YRhPO in P4/nmm was studied in SevenNet-l3i5 (machine-learned potential), where its formation enthalpy equals -1.7 eV per atom.
Within HSE06+D3(BJ), V2TiReS8 in Pmm2 is found to have an electronic density of states near the Fermi level (within about 0.4 eV) of 0.088 states/eV per atom, a near-EF spin polarization of 42.67 % and a largest on-site spin moment of 0.930 μ_B.
Within LAK, CaRh2GaSi in I4mm is found to have a formation enthalpy of -0.9 eV per atom.
Nb3Mo3Al2 in R32 was studied in DFT (PBEsol), where its electronic density of states near the Fermi level (within about 0.2 eV) equals 0.950 states/eV per atom.
Within PET-OMAD-S (machine-learned potential), Mg2VAs3 in Cmc21 is found to have a bulk modulus B of 50 GPa.
MgNb2Ru3 in P4/mmm was studied in HSE06 hybrid DFT, where its isotropic shear modulus μ (Hill approximation) equals 112.8 GPa, its Young's modulus E in the Hill approximation equals 281.6 GPa, its C11 equals 385.8 GPa, its C12 equals 134.0 GPa, its C13 equals 87.51 GPa and its C33 equals 307.4 GPa.
Mg5Co in P4/mmm was studied in MS-B86bl, where its formation enthalpy equals 0.1 eV per atom.
Within r2SCAN meta-GGA, YAlO3 in R-3c (+2.4% biaxial strain in the (0001) plane, other dimensions held) is found to have a strain energy Es of 18.94 meV per atom and a mean in-plane stress (negative in compression) of 12.36 GPa.
La3SbBi2 in P-3m1 was studied in HSE03+SOC, where its computed bandgap equals 0.0 eV.
Within DFT (PBEsol), LaInO3 in Imma is found to have an average volume per atom of 14 Å³/atom. In the lab, LaInO3 (Pnma) shows a volume of 13.97 Å³/atom (295 K, diffraction).
GaB4N4P in R3m was studied in PET-MAD-S 1.6 (machine-learned potential), where its C44 equals 162.1 GPa, its Poisson's ratio (Voigt–Reuss–Hill average) equals 0.230, its Vickers hardness (empirical model) equals 25.02 GPa, its polycrystalline longitudinal sound velocity equals 10.71 km/s, its S-wave velocity of the polycrystalline material equals 6.339 km/s and its Debye temperature from elastic constants equals 1043 K.
Within DFT (PBEsol), VGeAs in I4mm is found to have a C13 of 74.46 GPa, a C33 of 247.6 GPa, a C44 of 106.8 GPa, a Poisson's ratio (Voigt–Reuss–Hill average) of 0.199, a polycrystalline longitudinal sound velocity of 6.070 km/s and a S-wave velocity of the polycrystalline material of 3.720 km/s.
Zr3V3C2N4 in P3m1 was studied in DFT (PBEsol), where its electronic density of states near the Fermi level (within about 0.4 eV) equals 0.509 states/eV per atom.
SnHgSe2 in P63mc was studied in vdW-DF2, where its conduction-band effective mass equals 1.20 m_0.
Au2AgPdIn2 in P-4m2 was studied in HSE06 hybrid DFT, where its average volume per atom equals 21 Å³/atom.
BiSb3Te4I4 in P3m1 was studied in MS1 (remark: doubtful: it includes the strain energy of another functional's geometry), where its energy of mixing ΔE_mix (reference states: BiTeI and SbTeI, both in space group P3m1) equals 0.414 meV per atom.
BiSb5WO12 in P1 was studied in r2SCAN meta-GGA, where its mean high-frequency relative permittivity equals 4.960 and its orientationally averaged refractive index in the long-wavelength limit equals 2.227.
Within rev-vdW-DF2, AgZnInS3 in Cm is found to have a conduction-band effective mass of 0.09 m_0.
ordered Zr0.5Ti0.5S2Br2 in C2 was studied in vdW-DF-C09, where its harmonic mean of the directional hole effective masses equals 2.050 m_0 and its frequency of the highest optical mode at Γ in the computed cell equals 542.1 cm⁻¹.
Within GW (G₀W₀@r2SCAN), BiInS3 in R-3 is found to have a computed bandgap of 1.8 eV. In the lab, BiInS3 (Pnma) shows a band gap of 1.3 eV (film, 500 nm, optical absorption).
Within PBEsol+SOC, D019 TiAl3 is found to have an electronic density of states near the Fermi level (within about 0.4 eV) of 0.590 states/eV per atom.
Na2CdSnSe4 in I-4 was studied in vdW-DF3-opt1 (remark: doubtful: it relaxed to a cell whose proportions differ from the given one's by over 8%), where its average volume per atom equals 29 Å³/atom.
Within HSE06 hybrid DFT, TaAlC2 in P4/mmm (on the lattice of HfAlC2) is found to have an electronic density of states near the Fermi level (within about 0.2 eV) of 0.156 states/eV per atom and an average vF of 5.745 10⁵ m/s.
scheelite LuVO4 (+2.4% biaxial strain in the (110) plane) was studied in r2SCAN-L, where its average volume per atom equals 12 Å³/atom. Measurements on unstrained LuVO4 (I41/amd) find a volume of 12.80 Å³/atom (298 K, diffraction).